Computed values

monoclinic Li3AsSSe3 (space group Cm), Cm atomic arrangement with 50% mixed pairs by DFT (PBEsol) → calculated E_gap 1.43 eV
tetragonal Cu2Ga2Sr3O5Se2 (space group I4/mmm) by HSE06 hybrid DFT → calculated E_gap 1.10 eV
Sr3WO6 (space group Fm-3m) by DFT (PBEsol) → calculated E_gap 2.77 eV
Mg2Ti2Ir2InAl (space group P-4m2), -0.5% biaxial strain in the (001) plane by HSEsol → calculated E_gap 1.20 eV
orthorhombic PdIr5 (space group Cmmm) by DFT (PBEsol) → calculated E_gap 0.00 eV
monoclinic Li3Ag2Au4 (space group C2/m) by HSE06 hybrid DFT → calculated E_gap 0.00 eV
triclinic Nb2VCr2N5 (space group P1), Cm ordering by DFT (PBEsol) → calculated E_gap 0.00 eV
monoclinic In2Ag6Ni3 (space group C2/m) by DFT (PBEsol) → calculated E_gap 0.00 eV
orthorhombic ordered HgSe0.6Te0.4 (space group Imm2) by HSE06 hybrid DFT → calculated E_gap 0.00 eV
monoclinic MoW2ZrSe3S5 (space group Pm), under uniaxial strain of +0.5% in the [100] direction by rev-vdW-DF2 → calculated E_gap 0.00 eV
tetragonal Zn3Sr2Ge5 (space group P-4m2) by BEEF-vdW → calculated E_gap 0.00 eV
monoclinic Nb2V9 (space group C2/m), P = 9 GPa by SCAN → calculated E_gap 0.00 eV
AlN (space group F-43m), at 3 GPa by GW (G₀W₀@HSE06) → calculated E_gap 5.38 eV [lab value: AlN (zinc blende, F-43m) at ambient pressure: band gap = 5.34 eV (indirect)]
rhombohedral LiNaGeTeO6 (space group R3), biaxial ε∥ = -1%, (0001) plane by GW (G₀W₀@r2SCAN) → calculated E_gap 6.49 eV
trigonal Ti2VSi3C6 (space group P3m1), P = 2 GPa by rSCAN → calculated E_gap 0.00 eV
Hf2TiCrN4 (space group P2/m) by HSE06 hybrid DFT → calculated E_gap 0.00 eV
monoclinic TaCd2N3 (space group C2/m), under uniaxial strain of +2.4% in the [100] direction by MN15-L → calculated E_gap 1.42 eV
hexagonal V3N (space group P-6m2) by HSE06 hybrid DFT → calculated E_gap 0.00 eV [lab value: V3N (phase not stated): band gap = 0 eV (metallic, no gap)]
orthorhombic CrCuSr2O3S (space group Pmmn), ++−− spin pattern by HSE06 hybrid DFT → calculated E_gap 2.90 eV
tetragonal Sc2OS2 (space group P4/nmm), biaxial ε∥ = +2.4%, (001) plane by TM → calculated E_gap 0.00 eV
monoclinic SnCa2N2 (space group C2/m), in the Ca2FeN2 lattice by DFT (PBEsol) → calculated E_gap 0.00 eV
monoclinic AgTeO3 (space group P21/m) by PBEsol+D3(BJ) → calculated E_gap 1.16 eV
tetragonal Au2TaNb2 (space group I4/mmm), in the Nb2VAu2 lattice by HSE06 hybrid DFT → calculated E_gap 0.00 eV
tetragonal Pd5Pt2Fe3 (space group P4/mmm) by DFT-LDA (remark: doubtful) → calculated E_gap 0.00 eV
monoclinic AlTlHg2Cl4 (space group Cm) by DFT (PBEsol) (remark: doubtful) → calculated E_gap 1.41 eV
ZrTi4O10 (space group P-3m1) by r2SCAN+D3(BJ) → calculated E_gap 2.78 eV [lab value: Ti0.8Zr0.2O2 (I41/amd): band gap = 3.29 eV (nanostructure, UV/vis spectroscopy)]
wurtzite indium phosphide (space group P63mc), biaxial ε∥ = -1.6%, (10-10) plane by DFT (PBEsol) → calculated E_gap 0.68 eV [lab value: InP (P63mc): band gap = 1.42 eV (nanostructure, 300 K, photoluminescence)]
C26H8F4N4S2 (space group P21/c) by sX-LDA → calculated E_gap 0.47 eV
Cs2AgAuS2 (space group P-6m2) by HSE12 → calculated E_gap 0.65 eV
monoclinic C4OS5 (space group Pc), P = 2 GPa by HSE06+D3 → calculated E_gap 2.20 eV
LaAgTiO4 (space group P4/nmm), at 12 GPa by HSE06 hybrid DFT → calculated E_gap 3.38 eV
Ta4Pt5Pd (space group P4/mmm), +4.5% uniaxial strain along [100] by HSE06 hybrid DFT → calculated E_gap 0.00 eV